How well do first-principles methods describe Ba3BP3O12 (Ibca)?

Volume
- calculated, PBE0: 15.01 Å³/atom
- calculated, r2SCAN: 14.92 Å³/atom
- experiment: 14.70 Å³/atom (diffraction)
- experiment: 14.84 Å³/atom (diffraction)

Density
- calculated, r2SCAN: 4.15 g/cm³
- calculated, PBE0: 4.12 g/cm³
- experiment: 4.17 g/cm³ (orthorhombic, calculated from X-ray cell)
- experiment: 4.208 g/cm³ (orthorhombic)
- experiment: 4.209 g/cm³ (orthorhombic, calculated from X-ray cell)